Calculated properties

Within r²SCAN shifted to the HSE06 gap, monoclinic GeO₂ (P2₁/c) is found to have a refractive index in the long-wavelength limit of 1.93, an electronic dielectric constant of 3.74, a n(589 nm) of 1.96, a birefringence Δn at long wavelengths of 0.050, a Δn at 589 nm of 0.048 and a V_d of 49. Measurements on GeO2 (P42/mnm) find an electronic permittivity of 4.4 (along c). Measurements on GeO2 (hexagonal, P3121) find a size of the birefringence of 0.04. Measurements on GeO2 (quartz, P3121) find a refractive index of 1.735. Ba₂YCr₂F₁₁ (P3₂) was studied in r²SCAN+U shifted to the HSE06 gap, where its refractive index in the long-wavelength limit equals 1.54, its electronic dielectric constant equals 2.37, its n(589 nm) equals 1.55, its birefringence Δn at long wavelengths equals 0.007, its Δn at 589 nm equals 0.007 and its V_d equals 76. Within r²SCAN shifted to the HSE06 gap, CsRbRe₂O₈ (R-3m) is found to have a refractive index in the long-wavelength limit of 1.77, an electronic dielectric constant of 3.13, a n(589 nm) of 1.80, a birefringence Δn at long wavelengths of 0.008, a Δn at 589 nm of 0.009 and a V_d of 34. KAg₂HfF₈ (P-1) was studied in r²SCAN shifted to the HSE06 gap, where its refractive index in the long-wavelength limit equals 1.89, its electronic dielectric constant equals 3.58, its n(589 nm) equals 1.37, its birefringence Δn at long wavelengths equals 0.868, its Δn at 589 nm equals 0.784 and its direct absorption onset at α = 1 μm⁻¹ equals 1.25 eV. Sr₂Zn(SeO₃)₃ (P-1) was studied in r²SCAN shifted to the HSE06 gap, where its refractive index in the long-wavelength limit equals 1.82, its electronic dielectric constant equals 3.30, its n(589 nm) equals 1.85, its birefringence Δn at long wavelengths equals 0.050, its Δn at 589 nm equals 0.053 and its V_d equals 40. Within r²SCAN+rVV10 shifted to the HSE06 gap, Cs₂Li₃GaSe₄ (Ibam) is found to have a refractive index in the long-wavelength limit of 2.11, an electronic dielectric constant of 4.46, a n(589 nm) of 2.20, a birefringence Δn at long wavelengths of 0.022, a Δn at 589 nm of 0.024 and a V_d of 17. Within r²SCAN+rVV10 shifted to the HSE06 gap, C2H5CdN3O5S (P-1) is found to have a refractive index in the long-wavelength limit of 1.60, an electronic dielectric constant of 2.57, a n(589 nm) of 1.62, a birefringence Δn at long wavelengths of 0.149, a Δn at 589 nm of 0.157 and a V_d of 58. La(OH)2Cl (Pnma) was studied in r²SCAN shifted to the HSE06 gap, where its refractive index in the long-wavelength limit equals 1.80, its electronic dielectric constant equals 3.24, its n(589 nm) equals 1.82, its birefringence Δn at long wavelengths equals 0.019, its Δn at 589 nm equals 0.020 and its V_d equals 51. Within r²SCAN+U+rVV10 shifted to the HSE06 gap, FrMoCl₆ (C2/c) is found to have a refractive index in the long-wavelength limit of 2.18, an electronic dielectric constant of 4.74, a n(589 nm) of 2.78, a birefringence Δn at long wavelengths of 0.065, a Δn at 589 nm of 0.338 and a direct absorption onset at α = 1 μm⁻¹ of 1.45 eV. Within r²SCAN+U shifted to the HSE06 gap, SrFe₂(SeO₃)₄ (P2/m) is found to have a refractive index in the long-wavelength limit of 1.93, an electronic dielectric constant of 3.71, a n(589 nm) of 1.98, a birefringence Δn at long wavelengths of 0.087, a Δn at 589 nm of 0.097 and a V_d of 21. Within r²SCAN+rVV10 shifted to the HSE06 gap, BaCaPI (R3m) is found to have a refractive index in the long-wavelength limit of 2.36, an electronic dielectric constant of 5.59, a n(589 nm) of 2.67, a birefringence Δn at long wavelengths of 0.003, a Δn at 589 nm of 0.054 and a direct absorption onset at α = 1 μm⁻¹ of 2.28 eV. CaPtP₂O₇ (Imma) was studied in r²SCAN shifted to the HSE06 gap, where its refractive index in the long-wavelength limit equals 1.85, its electronic dielectric constant equals 3.44, its n(589 nm) equals 1.90, its birefringence Δn at long wavelengths equals 0.156, its Δn at 589 nm equals 0.215 and its direct absorption onset at α = 1 μm⁻¹ equals 4.17 eV. Within r²SCAN shifted to the HSE06 gap, BaReH₉ (P6₃/mmc) is found to have a refractive index in the long-wavelength limit of 1.92, an electronic dielectric constant of 3.69, a n(589 nm) of 1.96, a birefringence Δn at long wavelengths of 0.047, a Δn at 589 nm of 0.053 and a V_d of 34. CuMg₂TeO₆ (P1) was studied in r²SCAN shifted to the HSE06 gap, where its refractive index in the long-wavelength limit equals 1.87, its electronic dielectric constant equals 3.48, its n(589 nm) equals 1.90, its birefringence Δn at long wavelengths equals 0.073, its Δn at 589 nm equals 0.087 and its V_d equals 32. Sr2EuSbBr3 (P4/mmm) was studied in r²SCAN+rVV10 shifted to the HSE06 gap, where its refractive index in the long-wavelength limit equals 2.11, its electronic dielectric constant equals 4.46, its n(589 nm) equals 2.31, its birefringence Δn at long wavelengths equals 0.082, its Δn at 589 nm equals 0.153 and its direct absorption onset at α = 1 μm⁻¹ equals 1.84 eV. Within r²SCAN+rVV10 shifted to the HSE06 gap, Rb2NaCaCl5 (Cmcm) is found to have a refractive index in the long-wavelength limit of 1.62, an electronic dielectric constant of 2.63, a n(589 nm) of 1.64, a birefringence Δn at long wavelengths of 0.013, a Δn at 589 nm of 0.014 and a V_d of 48. spinel CdRh₂O₄ was studied in r²SCAN shifted to the HSE06 gap, where its refractive index in the long-wavelength limit equals 2.48, its electronic dielectric constant equals 6.14, its n(589 nm) equals 2.65, its V_d equals 8.8, its direct absorption onset at α = 1 μm⁻¹ equals 2.89 eV and its calculated optical absorption onset relative to E_g equals 0.14 eV. Within r²SCAN+rVV10 shifted to the HSE06 gap, Sr2Ca2Sb2O (I4/mmm) is found to have a refractive index in the long-wavelength limit of 2.72, an electronic dielectric constant of 7.42, a n(589 nm) of 3.13, a birefringence Δn at long wavelengths of 0.093, a Δn at 589 nm of 0.091 and a direct absorption onset at α = 1 μm⁻¹ of 1.54 eV. BiFe(AsO4)2 (I-4m2) was studied in r²SCAN+U shifted to the HSE06 gap, where its refractive index in the long-wavelength limit equals 2.13, its electronic dielectric constant equals 4.53, its n(589 nm) equals 2.27, its birefringence Δn at long wavelengths equals 0.123, its Δn at 589 nm equals 0.170 and its direct absorption onset at α = 1 μm⁻¹ equals 1.88 eV. Within r²SCAN+U+rVV10 shifted to the HSE06 gap, (NH₄)₂VOF₄ (Pna2₁) is found to have a refractive index in the long-wavelength limit of 1.58, an electronic dielectric constant of 2.48, a n(589 nm) of 1.59, a birefringence Δn at long wavelengths of 0.046, a Δn at 589 nm of 0.050 and a V_d of 53. Within r²SCAN shifted to the HSE06 gap, RbP₃O₈ (P-3) is found to have a refractive index in the long-wavelength limit of 1.59, an electronic dielectric constant of 2.52, a n(589 nm) of 1.60, a birefringence Δn at long wavelengths of 0.021, a Δn at 589 nm of 0.023 and a V_d of 86. IrSbP (P21/c) was studied in r²SCAN shifted to the HSE06 gap, where its refractive index in the long-wavelength limit equals 4.01, its electronic dielectric constant equals 16.1, its n(589 nm) equals 5.09, its birefringence Δn at long wavelengths equals 0.184, its Δn at 589 nm equals 0.722 and its direct absorption onset at α = 1 μm⁻¹ equals 1.62 eV. Pb₂I₃Br (P6₃mc) was studied in r²SCAN+rVV10 shifted to the HSE06 gap, where its refractive index in the long-wavelength limit equals 2.40, its electronic dielectric constant equals 5.77, its n(589 nm) equals 2.58, its birefringence Δn at long wavelengths equals 0.053, its Δn at 589 nm equals 0.069 and its V_d equals 11. Within r²SCAN+rVV10 shifted to the HSE06 gap, C14H15N5O (P-1) is found to have a refractive index in the long-wavelength limit of 1.99, an electronic dielectric constant of 3.96, a n(589 nm) of 2.41, a birefringence Δn at long wavelengths of 0.872, a Δn at 589 nm of 1.689 and a direct absorption onset at α = 1 μm⁻¹ of 2.20 eV. CaY2RhO6 (P21/c) was studied in r²SCAN shifted to the HSE06 gap, where its refractive index in the long-wavelength limit equals 2.36, its electronic dielectric constant equals 5.59, its n(589 nm) equals 1.70, its birefringence Δn at long wavelengths equals 0.255, its Δn at 589 nm equals 0.626 and its direct absorption onset at α = 1 μm⁻¹ equals 1.71 eV. Cu₃ScS₃ (R-3) was studied in r²SCAN shifted to the HSE06 gap, where its refractive index in the long-wavelength limit equals 3.00, its electronic dielectric constant equals 9.02, its n(589 nm) equals 3.55, its birefringence Δn at long wavelengths equals 0.186, its Δn at 589 nm equals 0.414 and its direct absorption onset at α = 1 μm⁻¹ equals 2.29 eV. Within r²SCAN+rVV10 shifted to the HSE06 gap, CaSe (P6₃/mmc) is found to have a refractive index in the long-wavelength limit of 2.23, an electronic dielectric constant of 4.95, a n(589 nm) of 2.33, a birefringence Δn at long wavelengths of 0.034, a Δn at 589 nm of 0.034 and a V_d of 17. Experiment gives CaSe (B1, Fm-3m) a refractive index of 2.274 (at 589 nm). Experiment gives CaSe (rock-salt, Fm-3m) an electronic permittivity of 5.04. C₁₄H₁₃AgBF₄N₅ (P-1) was studied in r²SCAN+rVV10 shifted to the HSE06 gap, where its refractive index in the long-wavelength limit equals 1.80, its electronic dielectric constant equals 3.23, its n(589 nm) equals 1.88, its birefringence Δn at long wavelengths equals 0.552, its Δn at 589 nm equals 0.683 and its V_d equals 12. Tl₆Br₃ClF₂ (C2/m) was studied in r²SCAN+rVV10 shifted to the HSE06 gap, where its refractive index in the long-wavelength limit equals 2.24, its electronic dielectric constant equals 5.03, its n(589 nm) equals 2.40, its birefringence Δn at long wavelengths equals 0.088, its Δn at 589 nm equals 0.121 and its direct absorption onset at α = 1 μm⁻¹ equals 2.66 eV. Within r²SCAN+U+rVV10 shifted to the HSE06 gap, CsNaCoCl₄ (P2₁/m) is found to have a refractive index in the long-wavelength limit of 1.65, an electronic dielectric constant of 2.72, a n(589 nm) of 1.67, a birefringence Δn at long wavelengths of 0.018, a Δn at 589 nm of 0.019 and a V_d of 42. Cs₂NaNbF₆ (Fm-3m) was studied in r²SCAN shifted to the HSE06 gap, where its refractive index in the long-wavelength limit equals 1.55, its electronic dielectric constant equals 2.39, its n(589 nm) equals 1.56, its direct absorption onset at α = 1 μm⁻¹ equals 4.14 eV, its calculated optical absorption onset relative to E_g equals 1.85 eV and its direct absorption onset at α = 10 μm⁻¹ equals 8.22 eV. Within r²SCAN+rVV10 shifted to the HSE06 gap, C₁₆H₁₃N₃O₄ (P-1) is found to have a refractive index in the long-wavelength limit of 1.82, an electronic dielectric constant of 3.30, a n(589 nm) of 1.88, a birefringence Δn at long wavelengths of 0.325, a Δn at 589 nm of 0.399 and a direct absorption onset at α = 1 μm⁻¹ of 2.69 eV.